First-principles data

GeSc4Te7 (P-3m1)
functional: PBE
conduction-band effective mass: 0.60 mₑ

ordered Sn0.5Ge3.5Pb3 (C2)
functional: r2SCAN
remark: doubtful: it includes the strain energy of another functional's geometry
formation enthalpy: 0.2 eV per atom

GeBi2Te4, free-standing 2D crystal, fixed MnBi2Te4 cell
functional: PBE
E_vac − E_CBM: 4.0 eV

MgSnO2 (P4mm)
functional: HSE06@PBE
calculated bandgap energy: 2.3 eV

K2SeBr6 (Fm-3m), +0.75% equibiaxial strain in (001)
functional: PBEsol
remark: doubtful
hole effective mass (harmonic mean over directions): 0.955 mₑ

ordered In0.25Ga0.25Al0.5As0.5Sb0.5 (Pm), -1.2% equibiaxial strain in (001)
functional: SevenNet-l3i5 (machine-learned potential)
atomic volume: 28 Å³ per atom

fluorite-type CoSi2 (Fm-3m), at 10 GPa
functional: r2SCAN
remark: without LO-TO splitting
top zone-centre optical mode: 382 cm⁻¹

NiPtTe2 (P-3m1), fixed PdPtTe2 cell
functional: RPBE
calculated bandgap energy: 0.0 eV

wurtzite CdTe (P63mc), at 0.5 GPa
functional: WC
remark: without LO-TO splitting
top zone-centre optical mode: 159 cm⁻¹
measured: CdTe (F-43m) at ambient pressure: highest zone-centre phonon 141 cm⁻¹ (Raman scattering)

Al3As2Sb (Cm), +1% equibiaxial strain in (001)
functional: r2SCAN
lattice parameter along the a axis: 13.82 Å
cell length b: 4.177 Å
c: 11.60 Å
ρ_calc: 3.865 g/cc
average nearest-neighbor distance: 2.502 Å
min. Sb–1NN distance: 2.635 Å

BeZn3S4 (P3m1)
functional: PBEsol
calculated bandgap energy: 2.6 eV

ScTaP2 (P63/mmc)
functional: PBEsol
ρ_calc: 7.201 g/cc
average nearest-neighbor distance: 2.535 Å
lattice parameter along the a axis: 3.537 Å
c: 12.25 Å
average distance from the P site to its 6 nearest neighbors: 2.553 Å

TiNbVN3 (C2/c)
functional: PBEsol
remark: doubtful: it includes the strain energy of another functional's geometry
relative energy vs. Imm2 ordering: -0.479 meV atom⁻¹

ordered CoNiSi0.5Ge0.5 (P-6m2)
functional: PBE
density of states N(E) averaged over approximately E_F ± 0.2 eV: 0.743 states/eV per atom

zinc-blende CrSe
functional: PET-OMat-S (machine-learned potential)
atomic volume: 25 Å³ per atom
measured: CrSe (P63/mmc): volume 17.97 Å³/atom (diffraction)

cubic CsO4Cl (F-43m), -0.5% uniaxial strain along [110]
functional: r2SCAN
remark: doubtful
hole effective mass (harmonic mean over directions): 3.609 mₑ

ordered GaSe0.75S0.25 (P3m1)
functional: PBE+D3(BJ)
atomic volume: 24 Å³ per atom

Sb2Se2Te (R-3m), (0001) biaxial strain, ε_∥ = +2%, ε_⊥ = 0
functional: PBE+D3(BJ)
average nearest-neighbor distance: 2.905 Å
min. Sb–1NN distance: 2.841 Å
first-shell Sb bond distance (max.): 3.160 Å

ZnPbS2 (P4mm), at 2 gigapascals
functional: rev-vdW-DF2
remark: doubtful
density of states N(E) averaged over approximately E_F ± 0.2 eV: 0.140 states/eV per atom

Fe2RuNiB2 (Fmm2)
functional: PET-OMat-S (machine-learned potential)
formation enthalpy: -0.2 eV per atom

CoAg2Cu (Pmm2), at 9 gigapascals
functional: r2SCAN
net magnetization: 0.5 μ_B/atom

ordered Hg0.25Zn0.75S0.5Te0.5 (P3m1)
functional: Stillinger-Weber (force field)
G_VRH: 28.71 GPa
Young's modulus (Voigt–Reuss–Hill average): 77.39 GPa
elastic stiffness constant C11: 140.7 GPa
elastic stiffness constant C12: 76.61 GPa
elastic stiffness constant C13: 57.53 GPa
elastic stiffness constant C33: 110.3 GPa

Na6MnO4 (P6_3mc)
functional: r2SCAN
net magnetization: 0.5 μ_B/atom

FeSb2 (Pa-3)
functional: PBEsol
ρ_calc: 8.137 g/cc
average nearest-neighbor distance: 2.575 Å
lattice parameter along the a axis: 6.252 Å
minimum distance from Fe to any other atom: 2.575 Å
measured: FeSb2 (loellingite, Pnnm): density 8.16 g/cm³ (298 K)

GdCuSn (P6_3mc)
functional: PBE
atomic volume: 22 Å³ per atom

TiTaGeSi3 (C2), -3.6% equibiaxial strain in (100)
functional: PBE
atomic volume: 14 Å³ per atom

MoIrSi (F-43m)
functional: PBEsol
atomic volume: 16 Å³ per atom

3R-TaS2 (R3m)
functional: r2SCAN
DOS at the Fermi level: 0.762 states/eV per atom
average electron speed at the Fermi level: 2.810 10⁵ m/s

ordered BeZnS0.5Te1.5 (Cm), +1% equibiaxial strain in (001)
functional: r2SCAN+D3(BJ)
calculated E_g (direct): 1.772 eV

ZrN (P6_3/mmc), +0.8% equibiaxial strain in (0001)
functional: WC
remark: doubtful
average electron speed at the Fermi level: 4.687 10⁵ m/s

LaNi4Cu (P-6m2), +1% uniaxial deformation along [0001]
functional: PBEsol
remark: doubtful
net magnetization: 0.1 μ_B/atom

HfTiO4 (C2/m), +1.6% biaxial strain in the (001) plane
functional: PBEsol
calculated E_g (direct): 2.952 eV